crystal, symmetry, system, functional, remark, result, lab value
Cs2IIn2Sb2, Immm, -, r2SCAN+rVV10, -, magnetization M 0.00 μB per atom, -
BePtS, Pca21, -, HSE06, -, ΔHf -0.41 eV per atom, -
Cs2NaSb3Sn3, P3m1, -, r2SCAN+rVV10, -, ΔHf -0.40 eV per atom, -
S2SeTeW2, Pm, -, r2SCAN+rVV10, -, magnetization M 0.00 μB per atom, -
BeHgTe2, I-42d, -, "HSE06 with spin-orbit coupling, on the junction's k-mesh", -, computed junction material's electronic gap including spin–orbit effects 1.53 eV, -
FePoZr, F-43m, temperature: 300, Boltzmann equation in r2SCAN, -, r2SCAN direction-averaged lattice thermal conductivity κL at 300 K 16.61 W/m-K; smallest principal value of the lattice thermal conductivity tensor at 300 K from the Boltzmann transport equation with r²SCAN 16.61 W/m-K; max-to-min anisotropy ratio of the phonon thermal conductivity at 300 K from r²SCAN BTE calculations 1.00; average relative linewidth ⟨Γ/ω⟩ at 300 K from the r2SCAN phonon Boltzmann equation 0.67 %; coherence fraction κC/(κP + κC) at 300 K from r2SCAN BTE calculations 0.77 %, -
NaLiB2C2, P-6m2, -, TASK, -, computed energy difference ΔEg between the smallest direct and fundamental band gaps in TASK 0.64 eV, -
HSiY, Cmcm, -, vdW-DF-cx, -, mean atomic volume 14.6 Å³/atom, -
IrNbO16Ti6, C2/m, -, r²SCAN, -, density 5.39 g/cc; energy above the lowest-energy combination of other phases 32 meV/atom; atomization energy per atom 6.60 eV per atom, -
Mo3N2Ta2W, P4mm, -, r²SCAN, -, mean atomic volume 13.2 Å³/atom, -
CuO2Tl3, P21/c, -, r2SCAN+U, -, magnetization M 0.00 μB per atom, -
Sr4Ga4Al3Ge16, P-43n, -, r²SCAN, -, ΔHf -0.30 eV per atom, -
ordered In0.25Al0.75P, Pmn21, -, HSE06, -, ΔHf -0.63 eV per atom, -
Cu6Ge2HI7, P3m1, -, HSE06+D3, -, computed energy band gap 0.92 eV, -
KNaAl2Sb8, Pm, (10-2) surface, r2SCAN+rVV10, perhaps lowered by a distortion, surface energy σ 0.56 J m⁻², -
CaO3Pt (130) surface, Cmcm, -, r²SCAN, -, ionization potential 4.27 eV, -
LaAlTeO6, P312, temperature: 300, r²SCAN, -, "largest eigenvalue of κ_lat (r2SCAN, phonon BTE, T = 300 K) 8.81 W/m-K; directionally averaged lattice thermal conductivity κl at 300 K for a monoisotopic composition (Peierls–Boltzmann equation, r2SCAN) 8.32 W/m-K; four-phonon (4ph) share of scattering among the phonons responsible for heat transport at 300 K from the Peierls–Boltzmann equation in r2SCAN 4.0 %; mean free path above which phonons carry half of the heat at 300 K (Boltzmann transport, r²SCAN) 29.9 nm; r2SCAN-BTE κl ∥ a at 300 K 8.81 W/m-K; phonon thermal conductivity along b at 300 K from r²SCAN Boltzmann transport calculations 8.81 W/m-K", -
ZnBeTe2, P3m1, temperature: 300, Boltzmann equation in the hybrid HSE06, -, "average lattice thermal conductivity at 300 K (HSE06) 13.3 W/m-K; κL along the lowest-κ direction at 300 K (HSE06, BTE) 8.74 W/m-K; κL anisotropy (max/min) at 300 K from the HSE06 phonon BTE 1.79; HSE06 mean relative line width of the phonon modes at 300 K from the Peierls-Boltzmann equation 0.84 %; κC/(κP + κC) at 300 K (phonon BTE, HSE06) 1.94 %", -
Ru7Ta, P-6m2, -, r²SCAN, -, density 13.16 g/cc; energy above the lowest-energy combination of other phases 39 meV/atom; atomization energy per atom 6.60 eV per atom; density of states at the Fermi level 1.02 per eV per atom, -
Al2I4La3, P21/m, -, r²SCAN, -, ΔHf -1.31 eV per atom, -
LaNaO6SrZn3, P212121, -, HSE06, -, computed smallest valence-to-conduction band separation at the same k-point 3.67 eV, -
YRu3B2, P6/mmm, -, r²SCAN, -, mean atomic volume 13.1 Å³/atom, volume 13.13 Å³/atom (diffraction)
Cu6MnTaS8, P-4m2, -, r²SCAN, the magnetic order is undecided, magnetization M 0.12 μB per atom, -
La2Be2TiO7, P-421m, temperature: 300, Boltzmann equation in r2SCAN, -, direction-averaged lattice contribution to the thermal conductivity at 300 K from Boltzmann transport theory at the r2SCAN level 4.93 W/m-K; lowest directional κL at 300 K (r2SCAN) 4.90 W/m-K; max-to-min anisotropy ratio of the phonon thermal conductivity at 300 K from r²SCAN BTE calculations 1.01; average relative linewidth ⟨Γ/ω⟩ at 300 K from the r2SCAN phonon Boltzmann equation 2.59 %; coherence fraction κC/(κP + κC) at 300 K from r2SCAN BTE calculations 10.25 %, -
Os4AlSi3, P4/mmm, (001) surface, GGA-PBEsol, -, E_vac − EF 4.56 eV, -
NOZr3, R-3, -, r²SCAN, -, compression modulus 195 GPa, -
BiTe2Tl, R-3m, temperature: 300, "Boltzmann equation in PET-MAD, on a structure that the potential relaxed and DFT didn't", -, "MLIP-BTE ⟨κ_lat⟩ at 300 K 0.98 W/m-K; MLIP-BTE lattice thermal conductivity κL in the best-conducting direction at 300 K 1.03 W/m-K; LTC in the most thermally resistive direction at 300 K from the phonon Boltzmann equation with MLIP force constants 0.89 W/m-K; κph anisotropy ratio (max/min, 300 K, MLFF + BTE) 1.16; orientation-averaged phonon thermal conductivity at 300 K excluding phonon-isotope scattering (BTE with MLIP force constants) 0.98 W/m-K; phonon ⟨Γ/ω⟩ at 300 K (MLIP, BTE) 5.44 %", -
CaMg2Se3, P-3m1, -, a fit to the RPA's screening (on r2SCAN's bands), -, inverse screening radius 1.23 Å⁻¹, -
K2HfSi3O9·H2O, P212121, -, r²SCAN, -, modulus of elasticity in shear 37 GPa; Young's modulus 89 GPa, -
NaPrSe3Sn, P3m1, -, r2SCAN+rVV10, -, mean atomic volume 27.7 Å³/atom, -
Ge4Se3S, P-1, -, HSE06, -, computed energy band gap 1.47 eV, "GeS0.25Se0.75 (alloy, Pnma): band gap 1.27 eV (nanostructure, diffuse reflectance)"
La2MgO4, P42/ncm, (110) surface, r²SCAN, -, surface energy σ 1.20 J m⁻², -